Computed values

* C₁₀H₆Cl₂N₂S₂ (P1̄, #2): r2SCAN+D3(BJ)-ATM atomic volume 12.5 Å^3/atom [experimental value: volume = 12.72 Å³/atom (153 K, diffraction)]
* Fe₃CoPtNi₇ (Pmm2, #25): PET-OMat-S (machine-learned potential) atomic volume 11.5 Å^3/atom
* Pb₄Mg₂Se₅Te (P3̄m1, #164), +1.2% biaxial strain in the (11-20) plane: r2SCAN atomic volume 27.8 Å^3/atom
* Ti2CrMo (P4/mmm): MACE-MPA-0 (machine-learned potential) atomic volume 15.1 Å^3/atom
* ScPt₅As (P4/mmm, #123): HISS atomic volume 15.9 Å^3/atom
* Bi₆WO₁₂ (R3̄, #148): PET-OMat-S (machine-learned potential) atomic volume 15.8 Å^3/atom
* Sr₂Pt₄AgSb₃ (P4̄m2, #115), -4.5% uniaxial strain along [001]: PBEsol atomic volume 22.2 Å^3/atom
* OsPt6Ni (P4/mmm): LDA atomic volume 14.1 Å^3/atom
* Kr (Fm-3m), at 6 GPa: BEEF-vdW atomic volume 32.9 Å^3/atom
* Ni3Sn-type Ni₃In, +3% biaxial strain in the (0001) plane: PBEsol atomic volume 13.0 Å^3/atom
* LaPt2Zn2 (P4/mmm): optPBE-vdW atomic volume 20.3 Å^3/atom
* MnFe₃Al₂ (Cmmm, #65), at 2 GPa: PBEsol atomic volume 11.1 Å^3/atom